DFT results

Task: estimate the HSE06 result for Mg1 N2 W1 (space group P2₁/m, #11).
Answer: magnetic moment per atom 0.0 μB/atom

Q: What does r²SCAN+rVV10 give for As3 Cs2 Sb3 Te1 (space group P1̄, #2)?
A: The area-weighted mean surface energy from the Wulff construction is 0.19 J/m^2, the Wulff area ratio A_{hkl}/A_total for the dominant form is 22 %, the degree of flatness of the equilibrium particle shape is 1.16, the elongation ratio of the Wulff shape is 1.04, the sphericity of the equilibrium crystal shape is 0.93 and the nanoparticle formation energy (size 5 nm) is -0.285 eV/atom.

Task: estimate the r2SCAN result for Al7 Cu4 Ga1 Ni4 (space group P4mm, #99).
Answer: formation energy -0.4 eV/atom

Task: estimate the r2SCAN result for the (111) facet of Ba1 Ru2 Si2 (space group Fddd, #70).
Answer: surface energy σ 1.2 J/m^2

Task: estimate the r2SCAN result for Re2N (space group P63/mmc).
Answer: calculated energy band gap 0.0 eV

Q: What does r2SCAN give for Ga2Al4O9 (space group C2/m)?
A: The shear modulus μ is 101 GPa and the elastic modulus is 259 GPa.

Q: What does r2SCAN give for the (001) facet of B3 Co1 Fe2 (space group P1̄, #2)?
A: The workfunction is 5.2 eV.

Task: estimate the LDA result for C2 Ti1 V2 (space group R3̄m, #166).
Answer: shear modulus μ 109 GPa and elastic modulus 285 GPa

Q: What does r2SCAN give for Nb2HgC (space group P-3m1)?
A: The volumetric mass density is 10.44 g/cm³, the formation energy with respect to competing phases is 34 meV/atom, the cohesive energy per atom is 5.64 eV/atom and the N(E_F) is 0.46 per eV per atom.

Q: What does r²SCAN+U+rVV10 give for Cu1 H1 O5 S1 Tl1 (space group P2₁/m, #11)?
A: The volumetric mass density is 5.62 g/cm³ and the formation energy with respect to competing phases is -8 meV/atom.

Task: estimate the r²SCAN+U result for Al1 Ca2 Fe1 O5 (space group Ima2, #46).
Answer: volumetric mass density 3.85 g/cm³
In experiments on Al1 Ca2 Fe1 O5 (Ima2), the density is 3.77 g/cm³.

Q: What does r2SCAN give for the (001) surface of BaLaZr3Os2SnS (space group P4/nmm)?
A: The surface energy σ is 0.4 J/m^2.

Q: What does RPBE give for the (0001) facet of Rh3 Ru2 (space group P3̄m1, #164)?
A: The DFT-RPBE adsorption energy E_ads of N is -0.22 eV, the DFT-RPBE adsorption energy E_ads of O is 0.37 eV and the RPBE adsorption energy difference E_ads(N) − E_ads(O) is -0.59 eV.

Q: What does HSE06 give for Ga1 In1 O4 Zn1 (space group P2/m, #10)?
A: The calculated direct gap E_g^dir is 3.35 eV, the calculated band gap including spin-orbit coupling is 3.02 eV, the volumetric mass density is 6.38 g/cm³ and the formation energy with respect to competing phases is 12 meV/atom.
Experimentally, Ga1 In1 O4 Zn1 (R-3m) has a band gap of 3.27 eV (powder, optical gap). Experimentally, Ga1 In1 O4 Zn1 (amorphous) has a density of 5.9 g/cm³ (film, X-ray reflectivity). Experimentally, Ga1 In1 O4 Zn1 (phase not stated) has a band gap of 3.4 eV.

Task: estimate the r2SCAN result for Cu4 Nb5 Si4 (space group I4/m, #87).
Answer: volumetric mass density 7.42 g/cm³, formation energy with respect to competing phases -13 meV/atom, cohesive energy per atom 5.65 eV/atom and N(E_F) 0.28 per eV per atom

Task: estimate the HSE06 result for K1 S4 Si1 Y1 (space group P2₁, #4).
Answer: calculated energy band gap 3.8 eV

Q: What does optB86b-vdW give for SnH₆C₂P₂O₆ (space group P6₃, #173)?
A: The formation energy is -1.2 eV/atom.

Q: What does r2SCAN give for the (111) surface of Rh3In5GaTe (space group Fmm2)?
A: The surface energy σ is 0.9 J/m^2.

Task: estimate the r2SCAN result for S3 Sc4 Se1 (space group Cmmm, #65).
Answer: formation energy -2.0 eV/atom

Task: estimate the r²SCAN+rVV10 result for Al1 In2 N3 (space group Imm2, #44) (species: N2).
Answer: N₂ release energy 0.60 eV per molecule and first-stage gravimetric N₂ release capacity 9.4 %

Task: estimate the HSE06 result for Hf1 Lu1 N1 O3 Rb2 (space group Pnma, #62).
Answer: calculated direct gap E_g^dir 3.91 eV

Task: estimate the r2SCAN result for Al1 Cu1 Ga2 Rb2 S8 Zn2 (space group Cc, #9).
Answer: bulk modulus K 45 GPa

Q: What does HSE06 give for InGa2Al3As6 (space group C222)?
A: The calculated energy band gap is 1.8 eV.

Task: estimate the r2SCAN result for the (111̄) facet of Co2 Ge3 (space group C2/c, #15).
Answer: workfunction 4.4 eV